* Zn4B6O13 (space group I-43m): r2SCAN static dielectric constant κ 7.3; vs experimental value: static permittivity 6.8 (polycrystal, 293 K, impedance spectroscopy at 1 MHz)
* In$_{2}$MoSbO$_{8}$ (space group #65): r2SCAN+U and HSE06 static dielectric constant κ 18.4
* bismuth molybdenum oxide Bi$_{2}$Mo$_{3}$O$_{12}$ (space group #15): r2SCAN static dielectric constant κ 28.2; vs experimental value: Bi2Mo3O12 (P21/c): static permittivity 19 (ceramic, at microwave frequency)
* ordered CdTe$_{0.5}$S$_{0.5}$ (space group #160): r2SCAN and r2SCAN+rVV10 static dielectric constant κ 10.5
* barium europium platinum oxide BaEu$_{2}$PtO$_{5}$ (space group #117): PBEsol+U static dielectric constant κ 29.9
* AgSc(CO$_{3}$)$_{2}$ (space group #15): r2SCAN static dielectric constant κ 10.5
* strontium zirconium titanium oxide Sr$_{2}$ZrTiO$_{6}$ (space group #87): r2SCAN (remark: has imaginary modes) static dielectric constant κ 74.5
* CdCl2-type NiCl2 (space group R-3m): r2SCAN+U+rVV10 and HSE06 static dielectric constant κ 5.3
* barium yttrium bismuth oxide Ba$_{2}$YBiO$_{6}$ (space group #148): r2SCAN static dielectric constant κ 23.6
* GeTa$_{2}$O$_{6}$ (space group #9): r2SCAN static dielectric constant κ 32.4
* AgZnNi2F8 (space group C2/m): r2SCAN+U and HSE06 static dielectric constant κ 6.1
* cubic TbCu3Fe4O12 (space group Im-3): r2SCAN+U and PBEsol+U static dielectric constant κ 34.7
* barium calcium oxide BaCa$_{2}$O$_{3}$ (space group #164): r2SCAN static dielectric constant κ 22.8
* PtN2 (space group Pa-3): r2SCAN static dielectric constant κ 19.2
* ordered GeTe$_{0.5}$Se$_{0.5}$ (space group #160): r2SCAN and r2SCAN+rVV10 static dielectric constant κ 22.7
* SrP$_{8}$N$_{14}$ (space group #63): r2SCAN static dielectric constant κ 8.7
* gallium aluminum selenide GaAlSe$_{3}$ (space group #36): r2SCAN and r2SCAN+rVV10 static dielectric constant κ 10.9
* chopinite Mg$_{3}$(PO$_{4}$)$_{2}$: r2SCAN static dielectric constant κ 5.9; vs experimental value: static permittivity 5.9 (polycrystal, 96.51% dense, dielectric measurement at 1 MHz)
* lanthanum yttrium sulfide La$_{3}$YS$_{6}$ (space group #148): r2SCAN and r2SCAN+rVV10 static dielectric constant κ 13.0
* Ba2W3O10 (space group C2/m): r2SCAN+U and HSE06 static dielectric constant κ 36.6
* AgAuSe (space group Cmcm): r2SCAN static dielectric constant κ 11.0
* Ba(OH)Br (space group Pnma): r2SCAN static dielectric constant κ 9.3
* cubic perovskite lanthanum orthochromite: r2SCAN+U and HSE06 static dielectric constant κ 61.6
* NaSn2(PO4)3 (space group R-3): r2SCAN static dielectric constant κ 6.9